Computed values

Experimentally, Sn (diamond cubic (alpha-Sn), Fd-3m) has a highest zone-centre phonon of 198 cm⁻¹ (film, 300 K, Raman spectroscopy). According to r²SCAN, alpha-Sn (Fd-3m) (+1% uniaxial strain along [111]) (remark: without LO-TO splitting) has a maximum zone-center phonon frequency (no LO-TO splitting) of 187 cm^-1.

At the r²SCAN level, NbMo3 (P4/mmm) shows a lowest q = 0 optical phonon frequency ν_opt (minus sign if imaginary) of 166.8 cm^-1.

At the GGA-PBEsol level, hexagonal tantalum diboride (-3.6% uniaxial strain parallel to [11-20]) shows an electron-phonon mass enhancement parameter λ of 0.859 and an electron MFP at 300 K of 6.450 nm.

At the r²SCAN level, C15 SrPt2 shows an electron-phonon mass enhancement parameter λ of 0.532 and an electron MFP at 300 K of 5.855 nm.